Calculated properties

Compound & Symmetry & System & Functional & Result & experimental value \\
\hline
InGaO3 & I4/mcm & - & SevenNet-l3i5 (machine-learned potential) & mean atomic volume 11 A^3/atom & InGaO3 (P63/mmc): volume = 11.42 Å³/atom (diffraction) \\
WMoN2 & P3m1 & +3% biaxial strain in the (10-10) plane, other dimensions held & DFT (PBE) & E(ε) − E(0) 42.34 meV per atom; average in-plane stress (tensile positive) 18.38 GPa & - \\